* In2Al5P7 (space group I-4m2): PBEsol ΔH<sub>f</sub> -0.46 eV/atom
* epsilon-FeSi-type NiSi: PET-MAD-S 1.6 (machine-learned potential) volume 11.2 Å³/atom [measured: NiSi (Pnma): volume 12.15 Å³/atom (diffraction)]
* MgSnAsP (space group I212121): LDA m<sub>h</sub>* (harmonic average over directions) 0.201 mₑ
* cubic TaAlSrBaO<sub>6</sub> (space group F-43m): vdW-DF-C09 Debye temperature from elastic constants 576.9 K